Q: What does hybrid DFT (HSE06) give for orthorhombic SrCuScTe$_{3}$ (Cmcm)?
A: The calculated band gap is 0.91 eV.

Task: estimate the hybrid DFT (HSE06) result for orthorhombic RbAgSe (Cmcm).
Answer: calculated band gap 2.59 eV

Task: estimate the DFT (r2SCAN) result for tetragonal SmZnSn$_{2}$ (P4/nmm) (remark: 4f levels left out).
Answer: calculated band gap 0.00 eV

Q: What does hybrid DFT (HSE06) give for orthorhombic Sr$_{5}$Cu$_{2}$F$_{12}$ (C222)?
A: The calculated band gap is 2.92 eV.

Task: estimate the r²SCAN+rVV10 result for BiBO3 (C2).
Answer: calculated band gap 3.76 eV

As measured, BaSnS2 (P21/c) has a band gap of 2.4 eV (monoclinic).
Q: What does hybrid DFT (HSE06) give for BaSnS2 (P21/c)?
A: The calculated band gap is 2.33 eV.

Task: estimate the DFT (r2SCAN) result for orthorhombic Ba$_{2}$ZnO$_{3}$ (Cmcm).
Answer: calculated band gap 3.49 eV

Task: estimate the r²SCAN+rVV10 result for 2H-moly disulfide (P6$_{3}$/mmc).
Answer: calculated band gap 1.01 eV

Task: estimate the hybrid DFT (HSE06) result for cubic BiRhSe (P2$_{1}$3).
Answer: calculated band gap 0.72 eV

Q: What does hybrid DFT (HSE06) give for triclinic Hg$_{2}$ReO$_{4}$(OH) (P-1)?
A: The calculated band gap is 3.46 eV.

Q: What does hybrid DFT (HSE06) give for trigonal TlPd$_{2}$Se$_{3}$ (P-3m1)?
A: The calculated band gap is 0.00 eV.

Q: What does hybrid DFT (HSE06) give for triclinic NaAuBr$_{4}$ (P-1)?
A: The calculated band gap is 2.04 eV.

Task: estimate the DFT (PBE) result for orthorhombic AlCrSe$_{3}$ (Pnma).
Answer: calculated band gap 1.19 eV

Q: What does hybrid DFT (HSE06) give for cubic BaThS$_{6}$ (Pm-3)?
A: The calculated band gap is 1.67 eV.

Q: What does hybrid DFT (HSE06) give for tetragonal Tl$_{2}$Al$_{4}$Te$_{9}$ (P4/m)?
A: The calculated band gap is 1.46 eV.

Q: What does hybrid DFT (HSE06) give for Ba5SnBr6 (C2/m)?
A: The calculated band gap is 0.73 eV.

Q: What does hybrid DFT (HSE06) give for orthorhombic K$_{2}$IrO$_{3}$ (Immm)?
A: The calculated band gap is 0.00 eV.

Task: estimate the DFT (PBE) result for rhombohedral PdZrF$_{6}$ (R-3).
Answer: calculated band gap 1.53 eV

Task: estimate the hybrid DFT (HSE06) result for tetragonal K$_{2}$ZnSiTe$_{4}$ (I-4).
Answer: calculated band gap 2.36 eV

Task: estimate the HSEsol result for Ra2SbBr (I41/amd).
Answer: calculated band gap 1.04 eV

Q: What does DFT (r2SCAN) give for hexagonal ThFe$_{3}$Co$_{2}$ (P6/mmm)?
A: The calculated band gap is 0.00 eV.

Task: estimate the hybrid DFT (HSE06) result for cubic rubidium hexachloroplumbate(IV) (Fm-3m).
Answer: calculated band gap 2.28 eV

Experimentally, MgSiP2 (I-42d) has a band gap of 2.34 eV (chalcopyrite, UV-vis-NIR transmittance).
Q: What does DD-r²SCANH give for chalcopyrite magnesium silicon diphosphide?
A: The calculated band gap is 2.23 eV.

Experiment gives AlAs (F-43m) a band gap of 2.16 eV.
Q: What does hybrid DFT (HSE06) give for zinc-blende aluminium arsenide?
A: The calculated band gap is 2.08 eV.

Q: What does hybrid DFT (HSE06) give for Cs2ZnMn2S4 (P42/nnm)?
A: The calculated band gap is 3.66 eV.

In the lab, Cs2ZrCl6 (Fm-3m) shows an optical gap of 4.77 eV (nanostructure, UV-visible absorption onset).
Q: What does r²SCAN+rVV10 give for Cs2ZrCl6 (Fm-3m)?
A: The calculated band gap is 4.04 eV.

Task: estimate the r²SCAN+rVV10 result for orthorhombic KAsTeO$_{6}$ (Imma) (spin-unpolarized).
Answer: calculated band gap 1.38 eV

Q: What does hybrid DFT (HSE06) give for orthorhombic Li$_{4}$BeO$_{3}$ (C222$_{1}$)?
A: The calculated band gap is 7.18 eV.

Task: estimate the DD-RSH-CAM with spin-orbit coupling result for hexagonal Ra$_{2}$CaI$_{6}$ (P-62m).
Answer: calculated band gap 3.92 eV

Task: estimate the hybrid DFT (HSE06) result for monoclinic AlICl$_{6}$ (P2$_{1}$).
Answer: calculated band gap 3.42 eV

Q: What does hybrid DFT (HSE06) give for Nd2CuO4-type La$_{2}$PdO$_{4}$?
A: The calculated band gap is 0.59 eV.

Q: What does r²SCAN+rVV10 give for RbMn2AlO6 (C2/m)?
A: The calculated band gap is 2.81 eV.